First-principles data

tetragonal Al$_{5}$P$_{4}$As (#82), (100) face, t$_{film}$ = 17.4 Å; SCAN; CBM depth below vacuum 4.65 eV
GaTe, neutral gallium vacancy (VGa) in a sheet, 36-atom supercell at +2.4% equibiaxial in-plane strain, tellurium-rich environment; PBE; formation enthalpy 1.70 eV
YN, (001) film, about 7 Å thick, with Sc for the outermost Y; PBEsol; vacuum work function 4.00 eV
body-centered cubic Mo, (110) face, t$_{film}$ = 19.8 Å; LDA; vacuum work function 4.87 eV; vs lab value: work function = 4.95 eV ((110) face)